Calculated properties

Calculations on CoTiO2(OH)3 (Cm) with r²SCAN+rVV10 yield a volume of 9 A^3/atom.
With PBEsol+DMFT at 600 K, paramagnetic, we obtain for Sr2Mn2O5 (Pbam) a largest instantaneous local magnetic moment along one axis from DMFT of 3.95 μ_B, a maximum single-axis long-lived local moment of the paramagnetic phase from DMFT of 3.9 μ_B and a DMFT band gap in the paramagnetic phase of 1.3 eV.
Calculations on ThCCl (C2/m) with r²SCAN+rVV10 yield a formation energy per atom of -1.5 eV atom⁻¹.
Calculations on Lu2Se3 (C2/m) with optB86b-vdW yield a theoretical direct gap E_g^dir of 1.68 eV.
Calculations on rubidium hydride (Cmcm) with r²SCAN+rVV10 yield a formation energy per atom of -0.2 eV atom⁻¹. In the lab, RbH (Fm-3m) shows a formation enthalpy of -0.271 eV/atom (powder, tabulated standard enthalpy of formation).
Calculations on pyrochlore Ho2V2O7 with r²SCAN+U yield a density of 7.31 g/cm^3 and a formation energy with respect to competing phases of 41 meV per atom.
With PBE, we obtain for BaPt2Ge2 (P4/nmm) a volume of 21 A^3/atom.
Calculations on Na2PtAs (Cmcm) with r²SCAN+rVV10 yield a volume of 21 A^3/atom.
Calculations on TaICl3 (Immm) with r²SCAN+rVV10 yield a density of 4.92 g/cm^3, a formation energy with respect to competing phases of 15 meV per atom and a cohesive energy of 4.10 eV atom⁻¹.
With r2SCAN, we obtain for YCoGa2 (Cmmm) a net spin moment of 0.0 Bohr magnetons per atom.
Calculations on CoIBr (I212121) with a study of an altermagnet's splitting in HSE06 (with r²SCAN's k-mesh correction) (remark: from a coarse k-mesh) yield a mean AM spin splitting at the HSE06 level of 0.051 eV.
Calculations on Ti4Cu5B6 (Cmmm) with PBE yield a density of 6.17 g/cm^3, a formation energy with respect to competing phases of 41 meV per atom, a cohesive energy of 5.71 eV atom⁻¹ and a Fermi-level density of states of 0.37 per eV per atom.
With r2SCAN, we obtain for LaCo4Ni (Cmmm) a maximum local magnetic moment of 1.86 μ_B, a magnetization of 0.87 T, an absolute spin polarisation at the Fermi level of 62 % and an energy of the lowest non-ferromagnetic order relative to the ferromagnetic state of 12 meV per magnetic atom.
With r2SCAN, we obtain for FeNiB (P4/mbm) a density of 7.83 g/cm^3, a formation energy with respect to competing phases of 70 meV per atom, a cohesive energy of 5.37 eV atom⁻¹ and a Fermi-level density of states of 0.68 per eV per atom.
Calculations on BeCo2O4 (Fd-3m) with r2SCAN (remark: without LO-TO splitting) yield a highest phonon wavenumber at q = 0 (without LO–TO splitting) of 713 cm-1.
Calculations on SrB2C4 (Cmcm) with r2SCAN yield a net spin moment of 0.0 Bohr magnetons per atom.